Task: estimate the r²SCAN result for N₃Nb₂Ta [Cm].
Answer: mean atomic volume 10.8 Å³/atom

Q: What does vdW-DF-cx give for S₂W [P6₃/mmc]?
A: The mean atomic volume is 17.7 Å³/atom.
In experiments on S2W (P63/mmc), the volume is 17.68 Å³/atom (diffraction).

Task: estimate the GGA-PBEsol result for NZr [F-43m].
Answer: mean atomic volume 14.9 Å³/atom
In the lab, NZr (Fm-3m) shows a volume of 11.99 Å³/atom (diffraction).

Q: What does PET-OMat-S (machine-learned potential) give for Pt₆Si₂Ti [P-6]?
A: The mean atomic volume is 15.2 Å³/atom.

Q: What does GGA-PBEsol give for GeLi₂PbS₄ [I-42m]?
A: The mean atomic volume is 20.2 Å³/atom.

Q: What does MACE-MPA-0 (machine-learned potential) give for GeBi2Te4 [I-4m2]?
A: The mean atomic volume is 33.9 Å³/atom.
When GeBi2Te4 (R-3m) is measured, the volume is 29.61 Å³/atom (diffraction).

Q: What does SevenNet-0 (machine-learned potential) give for BNO4 [P3121]?
A: The mean atomic volume is 8.1 Å³/atom.

Q: What does CHGNet 0.3.0+D3(BJ) (machine-learned potential) give for C₂Na₂Pt [P-3m1]?
A: The mean atomic volume is 18.0 Å³/atom.

Task: estimate the PBE+D3(BJ) result for fcc Cd.
Answer: mean atomic volume 21.4 Å³/atom
Measurements on Cd (P63/mmc) find a volume of 21.59 Å³/atom (diffraction).

Task: estimate the PET-OMat-S (machine-learned potential) result for LaYO3 [P3m1] (+2.4% biaxial strain in the (0001) plane).
Answer: mean atomic volume 15.5 Å³/atom

Q: What does r²SCAN give for Ga₂N₆Sc₃Y [P3m1]?
A: The mean atomic volume is 11.2 Å³/atom.

Task: estimate the r²SCAN result for Cs₂MnTe₂ [Ibam].
Answer: mean atomic volume 44.8 Å³/atom
When it is measured, the volume is 43.20 Å³/atom (diffraction).

Task: estimate the GGA-PBE result for Mn4SiP8 [I41/a].
Answer: mean atomic volume 15.4 Å³/atom

Task: estimate the SevenNet-0 (machine-learned potential) result for AlGaP₂ [R3m] (-1.5% biaxial strain in the (0001) plane).
Answer: mean atomic volume 20.9 Å³/atom

Task: estimate the PET-MAD-S 1.6 (machine-learned potential) result for SeTe₂Zn₃ [Imm2].
Answer: mean atomic volume 26.5 Å³/atom

Task: estimate the PET-OMat-S (machine-learned potential) result for Hf₃O₈Zr [P-4m2] (-0.75% biaxial strain in the (100) plane).
Answer: mean atomic volume 11.2 Å³/atom